| Compound | Space group | Functional | Mean atomic volume [A^3/atom] | experimental value |
|---|---|---|---|---|
| monoclinic Rh2Nb2AsP | P21/m, #11 | PET-MAD-S 1.6 (machine-learned potential) | 14.9 | - |
| delafossite ScCuO2 | R-3m | MACE-MPA-0 (machine-learned potential) | 13.1 | volume 12.75 Å³/atom (diffraction) |